According to DFT (PBE), a nanosheet of VNbTe₄ has a work function of 4.98 eV.
According to WC, antiperovskite Co3SnC (space group Pm-3m) (-1.2% biaxial strain in the (001) plane) has a density of electronic states g(E) within roughly 0.2 eV on either side of the Fermi level of 0.825 states/eV per atom, a spin polarization P close to the Fermi level of -6.14 %, a highest spin magnetic moment among all atomic sites of 0.537 μB, a total energy per atom referenced to zero strain of 4.228 meV atom⁻¹ and an average in-plane stress (σ_xx + σ_yy)/2 (tensile > 0) of -5.228 GPa.
According to GLLB-SC, Y₂AlBN₄ (space group Cm) (external pressure of 7.5 GPa) has a m_h* (harmonic average over directions) of 2.052 m_0.
At the GLLB-SC level, HfCl₄ (space group P2/c) (+0.5% uniaxial deformation along [001]) (remark: doubtful) shows a m_h* (harmonic average over directions) of 1.808 m_0.
According to HSE03, wurtzite-derived ZnSiN₂ has a calculated E_g of 4.68 eV.
According to DFT (PBEsol), ordered Ta₀.₇₅Nb₀.₂₅C (space group Pmm2) (+0.5% uniaxial deformation along [001]) has a density of electronic states g(E) within roughly 0.2 eV on either side of the Fermi level of 0.854 states/eV per atom.
At the DFT (PBE) level, Ge₂CdZnO₄ (space group Cm) shows an atomic volume of 15.9 Å3/atom.
According to DFT (PBE), AlN (space group Fm3̄m) has a bulk modulus K of 247 GPa. As measured, it has a bulk modulus of 295 GPa (powder, diamond anvil cell equation of state).
According to PET-MAD-S 1.6 (machine-learned potential), ordered PbS₀.₅Se₀.₅ (space group R3̄m) ((0001) biaxial strain, ε = +1.5%) has a lowest ω_opt(Γ) (< 0 if imaginary) of 39.46 cm-1.
According to WC, SrAl₂HfO₆ (space group P4/mmm) has a conduction-band effective mass of 0.55 m_0.
According to GLLB-SC, HfGeSi₂O₈ (space group Imm2) has a m_h* (harmonic average over directions) of 1.893 m_0.
According to DFT (PBE), GaB₂As₃ (space group Imm2) has a distance from B to its farthest first-shell neighbor of 2.150 Å.
At the DFT (PBE) level, Sc₆InN₇ (space group C2/m) (remark: doubtful: it includes the strain energy of another functional's geometry) shows a ΔH_f of -1.80 eV per atom.
At the PBE+D4 level, Cu₂InGaO₄ (space group P3̄m1) ((0001) biaxial strain, ε = +1.2%) shows a calculated minimum vertical band gap of 0.921 eV.
According to DFT (PBE), Ni6Tl4B (space group P63/mmc) has a cell length a of 5.410 Å and a cell parameter along the c axis of 13.63 Å.
According to DFT (PBE), PbSiGe₆ (space group Amm2) (uniaxial [010] strain of +1.6%, laterally clamped) has a mean nearest-neighbor separation of 2.535 Å, a minimum first-shell distance around Si of 2.529 Å and a distance from Si to its farthest first-shell neighbor of 2.551 Å.
According to DFT (r2SCAN), AsTe (space group Fm-3m) (+2.4% uniaxial strain along [111]) has an atomic volume of 25.8 Å3/atom.
According to DFT (PBEsol), CeB₃C₃ (space group R3m) ((0001) biaxial strain, ε = +1.5%) has a (0001) out-of-plane strain of -1.644 %.
According to MACE-MPA-0+D3(BJ) (machine-learned potential), brucite (MgH₂O₂) (+2.25% shear deformation between [0001] and [11̄00]) has a lowest ω_opt(Γ) (< 0 if imaginary) of 279.7 cm-1.
According to PW91, MgSc₂N₂F₂ (space group F4̄3m) (remark: doubtful: it includes the strain energy of another functional's geometry) has a ΔH_f of -2.52 eV per atom.
At the DFT (PBE) level, Hf₃Co₃Ni (space group R3̄) shows an atomic volume of 14.8 Å3/atom.
According to DFT (PBEsol), YAlO3 (space group R-3c) has a density of 5.417 g/cm^3, a mean nearest-neighbor separation of 1.956 Å, a cell length a of 5.257 Å, a cell parameter along the c axis of 12.60 Å and a shortest Al nearest-neighbor distance of 1.888 Å. Experiment gives YAlO3 (orthorhombic, Pnma) a density of 5.35 g/cm³ (single crystal, undoped).
At the DFT (PBEsol) level, La2MnFeO6 (space group R-3) (+2% uniaxial strain along [0001]) (remark: not the ground state) shows an atomic volume of 11.7 Å3/atom.
According to PBEsol0, BiSbS₃ (space group P2₁/m) has a calculated minimum vertical band gap of 1.525 eV.